tetragonal O6Pb2SnTi in P4/mmm, #123 by SCAN (remark: doubtful) -> mh* (harmonic average over directions) 1.422 m₀
MoSSe in P-6m2, +1.5% biaxial strain in the (0001) plane by PBE+D3(BJ) -> lowest zone-centre optic mode frequency (negative when imaginary) 32.83 1/cm
orthorhombic AgCu5Sn2 in Pmm2, #25, -1.6% isotropic strain within the (001) plane by DFT-LDA -> theoretical band gap 0.00 eV
hexagonal MnNiP in P-62m, #189, -0.8% isotropic strain within the (11-20) plane by DFT (PBEsol) -> cell parameter a 5.758 Å, c lattice constant 3.377 Å, density 7.373 g cm⁻³, mean nearest-neighbour distance 2.228 Å, shortest Mn–neighbor distance in the first coordination shell 2.304 Å, distance from Mn to its farthest first-shell neighbor 2.646 Å
tetragonal ordered Zr0.5Ti0.5S2 in P-4m2, #115 by DFT (PBE) -> average volume per atom 19.8 Å^3/atom
trigonal AgCu2In in P3m1, #156 by PET-MAD-S 1.6 (machine-learned potential) -> average volume per atom 15.4 Å^3/atom
monoclinic N4NbTa2Zr in P2/m, #10 by r2SCAN+rVV10 -> average volume per atom 11.0 Å^3/atom
monoclinic C3O8Ti in C2, #5 by r2SCAN meta-GGA -> theoretical band gap 2.96 eV
Zn4SSe2Te in P3m1 by PBEsol+D3(BJ) -> lowest zone-centre optic mode frequency (negative when imaginary) 34.14 1/cm
trigonal PtSe6SnW in P3m1, #156, under 1 GPa pressure by rev-vdW-DF2 -> theoretical band gap 0.00 eV
rhombohedral CHfN4Ti4 in R3m, #160, -0.75% isotropic strain within the (0001) plane by DFT-LDA -> cell parameter a 2.994 Å, c lattice constant 37.00 Å, density 7.599 g cm⁻³, mean nearest-neighbour distance 2.113 Å, shortest C–neighbor distance in the first coordination shell 2.104 Å, distance from C to its farthest first-shell neighbor 2.108 Å
rhombohedral AlGaLu2O6 in R3, #146 by SevenNet-l3i5 (machine-learned potential) -> lowest zone-centre optic mode frequency (negative when imaginary) 118.1 1/cm
Hg3Zn3S5Se in P3m1 by GLLB-SC -> theoretical band gap 1.17 eV
W2SSeTe2 in P3m1, at 1 GPa by r2SCAN+rVV10 -> volume change -2.188 %
wurtzite zinc telluride in P6_3mc, #186 by PBEsol0 -> theoretical direct band gap 2.593 eV [measured: ZnTe (P63mc): band gap = 2.3 eV (nanostructure, micro-photoluminescence of single nanowires at room temperature)]
rhombohedral BN2Sc in R-3m, #166 by PET-OMat-S (machine-learned potential) -> C11 241.8 GPa, C12 342.8 GPa, C13 112.9 GPa, C33 575.3 GPa, C44 -6.81 GPa